1. wurtzite AlN (space group P63mc), +1% biaxial strain in the (0001) plane: GW (G0W0 from LDA) computed lowest direct bandgap 5.684 eV [observed: unstrained AlN (P63mc): band gap = 6.02 eV (298 K, direct)]
2. TaWGe$_4$ (space group #65): PBEsol average volume per atom 15.4 Å³/atom
3. GeSnAs2 (space group R3m): PBE+D3(BJ) formation enthalpy 0.12 eV atom⁻¹
4. Pb$_2$SeTe, ultrathin sheet: rev-vdW-DF2 computed energy band gap 0.89 eV
5. 15R-ZnS: PBEsol average volume per atom 19.2 Å³/atom [observed: volume = 19.85 Å³/atom (15-layer polytype, diffraction)]
6. AlBN$_2$ (space group #8), biaxially strained by +1.6% in the (100) plane, cell otherwise fixed: PBE computed lowest direct bandgap 3.372 eV
7. PbCaRuO$_4$ (space group #107): r2SCAN average DOS within approximately ±0.2 eV of the Fermi level 0.460 states/eV per atom
8. TiVO$_4$ (space group #11): PBE+U total magnetic moment per atom 0.17 Bohr magnetons per atom
9. Ni2PAsS2 (space group P21), +2% biaxial strain in the (001) plane, other dimensions held: PBE average DOS within approximately ±0.4 eV of the Fermi level 0.521 states/eV per atom, strain energy per atom 9.191 meV per atom, average of the two in-plane principal stresses (tension taken as positive) 4.766 GPa
10. cubic Laves phase ScAl$_2$: r2SCAN average volume per atom 18.0 Å³/atom
11. Zr$_2$Ge$_2$PCl (space group #99): PET-MAD-S 1.6 (machine-learned potential) lowest zone-center optical phonon frequency (negative if imaginary) 118.5 1/cm
12. Cu$_6$TaNbSe$_8$ (space group #111): PET-OMAD-S (machine-learned potential) formation enthalpy -0.49 eV atom⁻¹
13. In$_3$P$_2$As (space group #119): r2SCAN+D4 m$_e$* 0.05 m_0
14. Cd$_4$HgSe$_5$ (space group #119): r2SCAN m$_e$* 0.06 m_0
15. Ru$_2$Sn$_3$ (space group #116): PBEsol average DOS within approximately ±0.4 eV of the Fermi level 0.129 states/eV per atom
16. wurtzite AlP (space group P63mc): GLLB-SC direction-averaged hole mass m$_h$ (harmonic mean) 0.503 m_0
17. B2O3 (space group R-3c), +2% biaxial strain in the (0001) plane: r2SCAN m$_e$* 0.64 m_0
18. HfTiGe2Si2 (space group C2), +1.6% uniaxial strain along [001], other dimensions held: SCAN average DOS within approximately ±0.2 eV of the Fermi level 0.337 states/eV per atom
19. CdHgZn$_3$S$_5$ (space group #160), (11-20) in-plane biaxial strain of -2.25%: SevenNet-0 (machine-learned potential) strain energy per atom 6.745 meV per atom, average of the two in-plane principal stresses (tension taken as positive) -2.083 GPa
20. beta-AlNi, biaxially strained by +4.5% in the (111) plane, cell otherwise fixed: PET-MAD-S 1.6 (machine-learned potential) strain energy per atom 48.31 meV per atom, average of the two in-plane principal stresses (tension taken as positive) 13.25 GPa
21. PtFe$_3$ (space group #123), cell parameters taken from MnFe$_3$: PW91 average DOS within approximately ±0.2 eV of the Fermi level 1.258 states/eV per atom, Fermi velocity averaged over the Fermi surface 2.564 10⁵ m/s, near-E$_F$ spin polarization -14.64 %, largest local magnetic moment (spin contribution) 2.121 μ_B [observed: unstrained PtFe3 (Pm-3m): ordered moment = 2.7 μB (for Fe)]
22. Sn$_2$GeSiO$_8$ (space group #44), (001) in-plane biaxial strain of -3.6%: HSE06@PBE computed lowest direct bandgap 3.452 eV
23. BN (space group #216), biaxially strained by +2% in the (001) plane, cell otherwise fixed: r2SCAN strain energy per atom 13.60 meV per atom, average of the two in-plane principal stresses (tension taken as positive) 18.39 GPa
24. W$_3$Cr$_3$B (space group #227): PBE largest local magnetic moment (spin contribution) 0.000 μ_B